Computed values

Within r²SCAN, CuLa2OP2 (C2/m) ((001)-plane biaxial strain: -1.5%) is found to have a volume of 19.7 Å³ per atom.
Experiment gives AlI6Sb (C2/m) a volume of 43.04 Å³/atom (diffraction). Within rev-vdW-DF2, AlI6Sb (C2/m) is found to have a volume of 41.8 Å³ per atom.
CCr2Sc2Si2 (C2/m) (uniaxially strained by +3% along [001]) was studied in r²SCAN, where its lattice constant a equals 10.41 Å, its lattice constant b equals 3.439 Å, its lattice constant c equals 6.903 Å, its density equals 4.323 g/cm³, its mean distance to the nearest neighbour equals 2.157 Å and its shortest distance from Cr to its first shell of neighbours equals 1.880 Å.
Within HSE06+D3, C10H10Au2Cl2N2Se2 (P-1) is found to have a theoretical smallest direct gap of 2.955 eV and a hole mass (harmonic mean over directions) of 3.583 m_e.
Within r²SCAN, Ge4MnNi3Y2 (P-4m2) ((001)-plane biaxial strain: -1.6%) is found to have a strain normal to the (001) plane of 1.657 %.
Within v2-sregTM, GaMn2Ta (P4/mmm) is found to have a net magnetic moment of 0.65 μB per atom.
Within MGGAC, PtTe (P63/mmc) is found to have a density of states within about 0.2 eV of the Fermi level of 0.511 states/eV per atom and a mean Fermi velocity of 6.308 10⁵ m/s.
tetragonal S2Si was studied in rSCAN, where its hole mass (harmonic mean over directions) equals 1.128 m_e.
Fe8MnPt3 (P2/m) was studied in PET-OMat-S (machine-learned potential) (remark: not the ground state; without LO-TO splitting), where its highest zone-center phonon frequency equals 259 cm⁻¹.
Fe6GePt (P4/mmm) was studied in r²SCAN, where its density of states within about 0.2 eV of the Fermi level equals 0.554 states/eV per atom, its spin polarisation near the Fermi level equals -50.66 % and its largest spin moment on one atom equals 2.855 μB.
Within LDA, Ga2TeS (P4/mmm) (at 1 GPa) is found to have a volume of 20.6 Å³ per atom.
Ga2MnPdRh2Ti2 (P-4m2) was studied in PET-OMat-S (machine-learned potential), where its shear modulus (Hill average) equals 73.78 GPa, its Young's modulus (Hill average) equals 194.6 GPa, its elastic constant C11 equals 283.6 GPa, its elastic constant C12 equals 104.6 GPa, its elastic constant C13 equals 151.4 GPa and its elastic constant C33 equals 230.5 GPa.
Within HSE06, Ag3AuLa4 (P4/mmm) (at p = 2 GPa) is found to have a density of states within about 0.2 eV of the Fermi level of 0.598 states/eV per atom.
Rb3ReH6 (Fm-3m) (on the lattice of Cs3ReH6) was studied in PBEsol, where its net magnetic moment equals 0.20 μB per atom.
Within mBJ, GeO4Si (Cmmm) is found to have a theoretical band gap of 4.78 eV.
Within PBEsol, AlLuPd (Pnma) (uniaxially strained by +3% along [001]) is found to have a volume of 18.7 Å³ per atom.